First-principles data

[DFT (r2SCAN)] K₆O₂S (space group No. 162), pressure: 6 GPa (remark: without LO-TO splitting): highest phonon wavenumber at q = 0 (without LO–TO splitting) = 355 1/cm
[DFT (PBEsol)] SrCu4P2 (space group R-3m): E_f = -0.44 eV per atom
[DFT (PBEsol)] AlIn₄N₂P₃ (space group No. 160): lowest zone-center optical phonon frequency (negative if imaginary) = 36.82 1/cm
[DFT (PBEsol)] B19 AuTi (space group No. 51): V/N = 16.2 Å3/atom; vs lab value: AuTi (Pm-3m): volume 17.23 Å³/atom (diffraction)